Crystal & Space group & Functional & Remark & Result & experimental value \\
\hline
tetragonal TiHfS4 & I-4, No. 82 & PBEsol & doubtful & volume 26.0 Å³/atom & - \\
trigonal HfBaN2O8 & P-3, No. 147 & MACE-MPA-0 (machine-learned potential) & - & shear modulus (Hill average) 35.56 GPa; Young's modulus (Hill average) 86.92 GPa; elastic constant C11 101.4 GPa; elastic constant C12 14.58 GPa; elastic constant C13 31.66 GPa; elastic constant C33 114.8 GPa & - \\
tetragonal AuAgB2S4 & I-4, No. 82 & HSE12 & - & calculated smallest direct gap 3.283 eV & - \\
orthorhombic Sc2O3 & Pbcn, No. 60 & PBEsol & - & volume 11.1 Å³/atom & Sc2O3 (Ia-3): volume 11.80 Å³/atom (diffraction) \\